trigonal cobalt chloride [P-3m1, no. 164], isolated sheet, 3 layers by rev-vdW-DF2 -> net magnetization 1.0 μB/atom
tetragonal SnMg2SiN4 [I-4, no. 82], (100) surface, 9.4 Å film by HSE06 hybrid DFT -> computed energy gap 0.5 eV
tetragonal intermetallic NbRu2Al [P4/mmm, no. 123], (110) surface, 6.5 Å film by DFT (PBE) -> computed energy gap 0.0 eV
Zn2SeTe [R3m], (11-20) surface, 8.4 Å film by HSE06@PBE -> computed energy gap 2.5 eV [experiment: bulk ZnSe0.5Te0.5 (alloy, F-43m): band gap 2.12 eV]
tetragonal Ga2S2Te [I4_1md, no. 109], Ga-site Hg (HgGa), 1 in 12 by vdW-DF-C09 (remark: doubtful) -> total spin magnetic moment of the cell 0.000 μ_B, maximum atom-resolved spin moment 0.000 μ_B
cubic ordered Ta0.75Nb0.25 [Fm-3m, no. 225] by r2SCAN meta-GGA -> bulk modulus 198 GPa
triclinic Bi2Sb4Te9 [P1, no. 1], Te-site Br (BrTe) (site 3 of 9), 1 in 18 by r2SCAN+rVV10 (remark: doubtful: it includes the strain energy of another functional's geometry) -> energy of substitution -0.4 eV
Rb4HCl3 [P4/mmm] by PBE+D3 -> electron band mass 0.51 m_e
monoclinic intermetallic LuZrPt2Au2 [Cm, no. 8] by DFT (PBE) -> atomic volume 19 Å^3/atom
hexagonal MgBC [P-6m2, no. 187], (11-20) surface, 10.0 Å film by PW91 (remark: doubtful: it includes the strain energy of another functional's geometry) -> surface energy 1.4 J m⁻²
beta-FeB [Pnma] by DFT (PBE) -> average DOS within approximately ±0.4 eV of the Fermi level 0.783 states/eV per atom, spin polarization around the Fermi energy -62.89 %, maximum atom-resolved spin moment 1.197 μ_B [experiment: ordered moment 1.1 μB (for Fe, 4 K, magnetisation)]
cubic intermetallic CsHg2 [Fd-3m, no. 227], Hg-site Sn (SnHg), 25% Sn by DFT (PBE) (remark: doubtful) -> average DOS within approximately ±0.4 eV of the Fermi level 0.489 states/eV per atom